Calculations on InAu₂Cu (P4/mmm, No. 123) with vdW-DF-C09 yield a volume per atom of 17 Å³ per atom.
With GFN1-xTB (tight binding), we obtain for Si₂CN₄ (Aea2, No. 41) a volume per atom of 14 Å³ per atom.
Calculations on Hf₂ScN₃ (P3̄m1, No. 164) with PET-MAD-S 1.6 (machine-learned potential) yield a volume per atom of 12 Å³ per atom.
With OFR2, we obtain for BeZn3Te4 (P-43m) a volume per atom of 26 Å³ per atom.
Calculations on Au₂RbCsO₄ (Amm2, No. 38) with GGA-PBEsol yield a volume per atom of 23 Å³ per atom.
Calculations on B20 RuSi (-3% [001] uniaxial strain) with HSE06 yield a volume per atom of 13 Å³ per atom.
Calculations on Os₂Mn₂YLaP₄ (C222, No. 21) with HSE03 yield a volume per atom of 16 Å³ per atom.
Calculations on BaMg2As2O8 (R-3) with r²SCAN yield a volume per atom of 13 Å³ per atom.
With r²SCAN, we obtain for Zn₄HfZr (F4̄3m, No. 216) a volume per atom of 16 Å³ per atom.
With r²SCAN, we obtain for RhTi₂ (Fd3̄m, No. 227) a volume per atom of 15 Å³ per atom.
Calculations on scheelite-type VScO₄ ((001) biaxial strain, ε = +1.5%) with HSE06 yield a volume per atom of 11 Å³ per atom. When unstrained VScO4 (I41/amd) is measured, the volume is 11.72 Å³/atom (diffraction).
Calculations on In₂RbCsBr₆ (Cm, No. 8) with PET-OMat-S+D3(BJ) (machine-learned potential) yield a volume per atom of 42 Å³ per atom.
Calculations on ZnKAs (P6̄m2, No. 187) with rSCAN yield a volume per atom of 26 Å³ per atom. As measured, ZnKAs (P63/mmc) has a volume of 26.43 Å³/atom (diffraction).
Calculations on Al₂InScN₄ (I4̄, No. 82) with GGA-PBEsol yield a volume per atom of 12 Å³ per atom.
Calculations on IrNaTe₂ (P6₃/mmc, No. 194) ((0001) biaxial strain, ε = +1.5%) with r²SCAN yield a volume per atom of 27 Å³ per atom.
With MACE-MPA-0 (machine-learned potential), we obtain for InAg₂NaCl₆ (R3, No. 146) ((0001) biaxial strain, ε = -4.5%) a volume per atom of 25 Å³ per atom.
Calculations on Sn2InN (R-3m) with r²SCAN yield a volume per atom of 21 Å³ per atom.
Calculations on HfZnS₃ (R3̄c, No. 167) with GGA-PBEsol yield a volume per atom of 20 Å³ per atom.
With GGA-PBEsol, we obtain for CuNi₂Ti (I4̄m2, No. 119) a volume per atom of 12 Å³ per atom.
Calculations on SnAu₃CuSc (R3m, No. 160) with GAM yield a volume per atom of 20 Å³ per atom.
With rVV10, we obtain for rhombohedral Sb₂Te₃ a volume per atom of 34 Å³ per atom. Experimentally, it has a volume of 31.97 Å³/atom (302 K, diffraction).
With HSE06, we obtain for GeIrF6 (R-3) (remark: doubtful: it relaxed to a cell whose proportions differ from the given one's by over 8%) a volume per atom of 14 Å³ per atom.
With PBE0, we obtain for monoclinic Cu2SiS3 (Cc) (+1.2% uniaxial strain along [001]) a volume per atom of 18 Å³ per atom.
With r²SCAN, we obtain for Zn2CdSe3 (Cmc21) a volume per atom of 25 Å³ per atom.
Calculations on ScAuO2 (P63/mmc) (+0.5% biaxial strain in the (0001) plane) with PET-OMat-S (machine-learned potential) yield a volume per atom of 14 Å³ per atom.
Calculations on α-V₂Zn₂O₇ (-0.5% [001] uniaxial strain) with GGA-PBEsol yield a volume per atom of 13 Å³ per atom. In the lab, unstrained V2Zn2O7 (C2/m) shows a volume of 12.71 Å³/atom (diffraction).
Calculations on LaZn3Ga (I4mm) with PET-OMat-S (machine-learned potential) yield a volume per atom of 20 Å³ per atom.
With HSE06, we obtain for L12 Ir₃Nb a volume per atom of 15 Å³ per atom. In the lab, it shows a volume of 14.75 Å³/atom (diffraction).
Calculations on CrB-type TaB with LDA yield a volume per atom of 11 Å³ per atom. Measurements on it find a volume of 11.21 Å³/atom (diffraction).
With GGA-PBEsol, we obtain for Sr3Fe2O5 (Immm) (at 6 GPa) (remark: doubtful) a volume per atom of 13 Å³ per atom.
Calculations on SnLa₂BaO₆ (R3, No. 146) with r2SCAN+SOC yield a volume per atom of 17 Å³ per atom.
With rMS-RPBEl, we obtain for PdAu₂Mg₆ (P3̄m1, No. 164) a volume per atom of 19 Å³ per atom.